Simulation summary

- PtSeTe [#156], point defect Al_{Pt}, 1-in-9 replacement: r2SCAN+D3(BJ) unit-cell parameter a 3.877 Å, lattice constant c 5.269 Å, mean dopant-site bond length (CN = 6) 2.620 Å, relative variation of the volume per atom 1.681 %
- CaNiGeH [#129]: PBEsol unit-cell parameter a 3.941 Å, lattice constant c 7.547 Å, ρ_calc 4.884 g/cm3, ⟨dNN⟩ 2.300 Å, smallest interatomic separation 2.278 Å; vs lab value: a = 3.999, c = 7.76 Å (powder diffraction)